Q: What does r2SCAN+rVV10 give for KLaHg2Se4 (P-3m1)?
A: The cell volume per atom is 30.4 Å³/atom.

Q: What does r²SCAN give for Rb3Lu2(AsO4)3 (C2/c)?
A: The cell volume per atom is 16.7 Å³/atom.

Task: estimate the r²SCAN result for Ba5Nb8O18 (P4/mmm).
Answer: cell volume per atom 13.6 Å³/atom

Q: What does PBEsol give for CaY2Ag2S5 (Cm)?
A: The cell volume per atom is 22.0 Å³/atom.

Task: estimate the r2SCAN+rVV10 result for PbHfSe3 (Pnma).
Answer: cell volume per atom 26.7 Å³/atom

Task: estimate the r2SCAN+rVV10 result for Rb2Pd3Se4 (Fmmm).
Answer: cell volume per atom 26.3 Å³/atom

Q: What does r²SCAN give for RuOsB2 (P-3m1)?
A: The cell volume per atom is 10.2 Å³/atom.

Task: estimate the r²SCAN result for ScFeGa4Si (P4/mmm).
Answer: cell volume per atom 15.8 Å³/atom

Q: What does r²SCAN give for ThSbTe (I4/mmm)?
A: The cell volume per atom is 30.2 Å³/atom.

Task: estimate the r²SCAN result for PtGaO2 (R-3m).
Answer: cell volume per atom 11.2 Å³/atom

Q: What does r²SCAN give for Li2CaGe (Fm-3m)?
A: The cell volume per atom is 17.9 Å³/atom.

Task: estimate the r2SCAN+rVV10 result for AgInGeSe4 (I-4).
Answer: cell volume per atom 26.0 Å³/atom

Task: estimate the r²SCAN result for KZn2ScS4 (P-3m1).
Answer: cell volume per atom 21.3 Å³/atom

Q: What does rev-vdW-DF2 give for TeI4F2 (I4/mmm)?
A: The cell volume per atom is 34.1 Å³/atom.

Q: What does r2SCAN+rVV10 give for BaCeO3 (Pm-3m)?
A: The cell volume per atom is 17.4 Å³/atom.
Measurements on BaCeO3 (Pnma) find a volume of 17.02 Å³/atom (298 K, diffraction).

Q: What does r2SCAN+rVV10 give for MoO3·H2O (Cmcm)?
A: The cell volume per atom is 10.7 Å³/atom.

Q: What does PBEsol give for NaOH (Cmc2_1)?
A: The cell volume per atom is 9.5 Å³/atom.
Measurements on NaOH (P21/m) find a volume of 10.98 Å³/atom (diffraction).

Q: What does r²SCAN give for Y2Pt3 (Immm)?
A: The cell volume per atom is 20.7 Å³/atom.

Task: estimate the r²SCAN result for KPt(CN)3 (C2).
Answer: cell volume per atom 19.6 Å³/atom

Task: estimate the r²SCAN result for Sc2WO6 (Pbcn).
Answer: cell volume per atom 11.5 Å³/atom

Q: What does r²SCAN give for Au3Cd (I4/mmm)?
A: The cell volume per atom is 18.0 Å³/atom.
In experiments on Au3Cd (P4/mmm), the volume is 17.46 Å³/atom (diffraction).

Task: estimate the r2SCAN+rVV10 result for Tl2(IO3)I (P-1) (no spin).
Answer: cell volume per atom 23.5 Å³/atom

Task: estimate the r2SCAN+rVV10 result for K4HgAs2 (R-3m).
Answer: cell volume per atom 37.2 Å³/atom
In the lab, K4HgAs2 (R-3m) shows a volume of 37.93 Å³/atom (diffraction).

Q: What does r²SCAN give for CsZn2(BO3)F2 (R32)?
A: The cell volume per atom is 17.5 Å³/atom.

Q: What does rev-vdW-DF2 give for NaZnP (P6_3/mmc)?
A: The cell volume per atom is 20.0 Å³/atom.

Q: What does HSE06 give for Na4HgP2 (R-3m)?
A: The cell volume per atom is 26.4 Å³/atom.
When it is measured, the volume is 26.32 Å³/atom (diffraction).

Q: What does r2SCAN+D4 give for (NH4)2Te (Fm-3m)?
A: The cell volume per atom is 13.2 Å³/atom.

Task: estimate the r²SCAN result for BaSmCo2O5 (Pmmm).
Answer: cell volume per atom 12.9 Å³/atom

Q: What does r²SCAN give for Ba2Rh5B4 (Fmmm)?
A: The cell volume per atom is 15.1 Å³/atom.

Task: estimate the r2SCAN+rVV10 result for Pt2TiGa (P63/mmc).
Answer: cell volume per atom 15.8 Å³/atom

Q: What does r²SCAN give for Mo2N (P6_3/mmc)?
A: The cell volume per atom is 12.0 Å³/atom.
As measured, Mo2N (I41/amd) has a volume of 11.76 Å³/atom (diffraction).

Q: What does r2SCAN+rVV10 give for Tl2ThCl6 (P-3m1)?
A: The cell volume per atom is 29.4 Å³/atom.